Simulation summary

When Ni5Cu3 (space group Cmmm) is calculated with r²SCAN+rVV10, the volume is 10.7 Å^3/atom.

When TiNbSb (space group P4/nmm) is calculated with HISS, the volume is 18.1 Å^3/atom.

We ran DFT-r2SCAN on Si5Ge6C (space group Pm) (at 3 GPa) and found that its volume is 19.0 Å^3/atom.

We ran r²SCAN+rVV10 on ZrTiPd2Si2 (space group R3m, rhombohedral) (biaxially strained by +1.6% in the (11-20) plane) and found that its volume is 17.9 Å^3/atom.

We ran EAM (force field) on MoCo7 (space group P-6m2, hexagonal) and found that its volume is 11.7 Å^3/atom.

We ran DFT-r2SCAN on V2GaC (space group P63/mmc) (-1.2% biaxial strain in the (10-10) plane) and found that its volume is 11.6 Å^3/atom.

We ran r²SCAN+D3(BJ)-ATM on Ba2GaNbO6 (space group P4/mmm, tetragonal) (-0.8% strain applied along the [100] axis) and found that its volume is 13.1 Å^3/atom.

We ran PET-OMAD-S (machine-learned potential) on Hg5Se4Te (space group P3m1, trigonal) (-1% strain applied along the [0001] axis) and found that its volume is 29.8 Å^3/atom.

When MnFe5In4 (space group P4/mmm, tetragonal) is calculated with DFT-PBEsol, the volume is 14.5 Å^3/atom.

When Zr8Mo (space group I4/mmm, tetragonal) is calculated with MACE-MPA-0 (machine-learned potential), the volume is 22.5 Å^3/atom.

When Ti5Ni3Pd3Al (space group Imm2, orthorhombic) (pressure: 9 GPa) is calculated with DFT-PBEsol, the volume is 13.2 Å^3/atom.

We ran TM on TaCu3 (space group P-6m2, hexagonal) and found that its volume is 13.4 Å^3/atom.

We ran rev-vdW-DF2 on HfSn2S6 (space group P-31m) and found that its volume is 23.1 Å^3/atom.

We ran PET-OMAD-S (machine-learned potential) on Ag12In3Bi (space group Im-3m) (-2.4% uniaxial strain along [001]) and found that its volume is 18.2 Å^3/atom.

In experiments on ZnSnAs2 (I-42d), the volume is 25.04 Å³/atom (diffraction). We ran PET-OMat-S (machine-learned potential) on chalcopyrite zinc tin arsenide (space group I-42d, tetragonal) and found that its volume is 26.3 Å^3/atom.

When Hf3ZrSe3Te5 (space group P3m1, trigonal) (pressure: 1 GPa) is calculated with r²SCAN+D3(BJ), the volume is 27.8 Å^3/atom.